Calculated properties

With PBEsol, we obtain for lithium thiophosphate (Li3PS4) (space group I-42m, #121) (under uniaxial strain of +1% in the [110] direction) (remark: doubtful) a directionally averaged hole effective mass (harmonic mean) of 1.248 m₀.
With LDA, we obtain for ordered Sn0.5Si0.5O2 (space group Cmmm, #65) a ρ of 5.984 g/cm^3, a ⟨dNN⟩ of 1.827 Å, a unit-cell edge length a of 6.231 Å, a lattice parameter b of 6.385 Å, a lattice parameter c of 2.941 Å and an average Sn-site bond length (6 nearest neighbors) of 2.026 Å.
With r2SCAN, we obtain for Pb2ZrNbO6 (space group Pmm2) a ΔEf of -2.42 eV/atom.
Calculations on SiGe5P8 (space group Pm) with PBE (remark: doubtful: it includes the strain energy of another functional's geometry) yield a ΔEf of 0.21 eV/atom.
Calculations on Th2Cu (space group I4/mcm) with r2SCAN yield a DOS within ~0.2 eV of EF of 1.059 states/eV per atom.
Calculations on HfZrSi2O8 (space group I-4m2, #119) with r2SCAN (remark: doubtful: it includes the strain energy of another functional's geometry) yield a ΔEf of -3.50 eV/atom.
With LDA, we obtain for WC-type niobium nitride (under uniaxial strain of +0.5% in the [0001] direction) a DOS within ~0.2 eV of EF of 0.119 states/eV per atom, a strain energy of 0.636 meV per atom and a uniaxial stress (tension positive) of 3.873 GPa.
With PBEsol, we obtain for In2AlP2As (space group Cm, #8) (under uniaxial strain of +1% in the [010] direction) a strain energy of 0.685 meV per atom and a uniaxial stress (tension positive) of 0.908 GPa.
With PET-OMAD-S+D3(BJ) (machine-learned potential), we obtain for Sc5Al2N7 (space group R-3m, #166) (remark: without LO-TO splitting) an ω_max(Γ) of 715 cm-1.
Calculations on AlBNP (space group P-6m2, #187) with HSE06 yield a calculated energy gap of 1.26 eV.
With r2SCAN, we obtain for a sheet of Ga4SeS3 (+1.6% uniaxial strain in its plane, at right angles to a shortest lattice vector, other dimensions held) a calculated smallest direct gap of 2.609 eV.
Experiment gives Ba2NiWO6 (Fm-3m) a band gap of 3.2 eV (powder, UV-visible diffuse reflectance). With r2SCAN, we obtain for double perovskite barium nickel tungstate a calculated energy gap of 2.48 eV.
Calculations on NbSi4C5 (space group I-4m2, #119) (under uniaxial strain of -0.5% in the [001] direction) with PBE yield a unit-cell edge length a of 3.142 Å, a lattice parameter c of 22.77 Å, a ρ of 3.920 g/cm^3, a ⟨dNN⟩ of 1.922 Å, a minimum first-shell coordination distance d_min of Nb of 2.082 Å and a maximum first-shell bond length around niobium of 2.082 Å.
Calculations on NbBi (space group I41md) (-1.6% biaxial strain in the (001) plane) with LDA (remark: without LO-TO splitting) yield an ω_max(Γ) of 216 cm-1.
Calculations on Rb5CuSe3 (space group P-62m, #189) (+2% isotropic strain within the (11-20) plane) with PBEsol (remark: doubtful) yield a directionally averaged hole effective mass (harmonic mean) of 2.735 m₀.
With PBE, we obtain for LiSr2InSb2 (space group Pmn21, #31) a ΔEf of -0.74 eV/atom.